{"formula": "Ge₂S₂TeSe", "case": "2D slab, biaxial in-plane strain ε = +0.8%", "xc": "LDA", "electronic DOS in a window of about ±0.2 eV centered on the Fermi energy [states/eV per atom]": 0.310, "strain energy [meV atom⁻¹]": 1.195, "average in-plane stress σ2D (+ tensile, − compressive) [N/m]": 0.846}
{"formula": "Ti₄CoIr₃Sb₄ (titanium cobalt iridium antimonide)", "sg": "P4̄3m, #215", "xc": "GW (G0W0 from PBEsol)", "theoretical minimum direct energy gap [eV]": 1.301}
{"formula": "Fe2IrNi5", "sg": "I4/mmm", "xc": "GGA-PBE", "lattice parameter a [Å]": 5.080, "unit-cell edge length c [Å]": 7.275, "mass per unit volume [g/cm³]": 10.57, "mean distance to the closest neighbouring atom [Å]": 2.540, "shortest Ir–neighbor distance in the first coordination shell [Å]": 2.540, "distance from iridium to the furthest atom in its first coordination sphere [Å]": 2.556}
{"formula": "VZrSe₄ (vanadium zirconium selenide)", "case": "2D slab, biaxial in-plane strain ε = +2.4%", "xc": "LDA", "magnetic moment per atom [Bohr magnetons per atom]": 0.18}
{"formula": "CeO2", "sg": "I41/amd", "xc": "GGA-PBE", "volume [A^3/atom]": 18.4, "observed": "CeO2 (Fm-3m): volume 13.20 Å³/atom (diffraction)"}
{"formula": "tetragonal PbTiO₃", "case": "biaxial ε∥ = -1%, (110) plane", "xc": "PET-OMat-S (machine-learned potential)", "remark": "doubtful: it relaxed to a cell whose proportions differ from the given one's by over 8%", "volume [A^3/atom]": 13.8, "observed": "unstrained PbTiO3 (P4mm): volume 12.63 Å³/atom (diffraction)"}
{"formula": "Fe-Pt-Co compound Fe₃Pt₂Co₃", "sg": "P4̄m2, #115", "case": "biaxial ε∥ = -0.5%, (001) plane", "xc": "GGA-PBE", "volume [A^3/atom]": 12.6}
{"formula": "Ge₂SiC", "sg": "R3m, #160", "case": "at 8 GPa", "xc": "GFN1-xTB (tight binding)", "theoretical electronic band gap [eV]": 0.00}
{"formula": "CdSiO₃", "sg": "Cm, #8", "xc": "r²SCAN", "remark": "doubtful: the gap is so narrow that the bands may be inverted", "hole eff. mass (directional harmonic avg.) [m_0]": 1.393}
{"formula": "CuZnSe₂ (copper zinc selenide)", "sg": "R3m, #160", "case": "+2% (0001) biaxial strain, out-of-plane dimension fixed", "xc": "r²SCAN", "mean distance to the closest neighbouring atom [Å]": 2.429, "shortest Cu–neighbor distance in the first coordination shell [Å]": 2.411, "distance from copper to the furthest atom in its first coordination sphere [Å]": 2.437}
{"formula": "TlMnF3", "sg": "Pm-3m", "case": "+2.25% uniaxial strain along [001]", "xc": "GGA-PBE", "remark": "doubtful", "conduction-band effective mass [m_0]": 0.50}
{"formula": "Nb2CGe MAX phase", "sg": "P63/mmc", "xc": "GGA-PBEsol", "remark": "without LO-TO splitting", "highest-frequency Γ mode without LO–TO splitting [cm-1]": 634}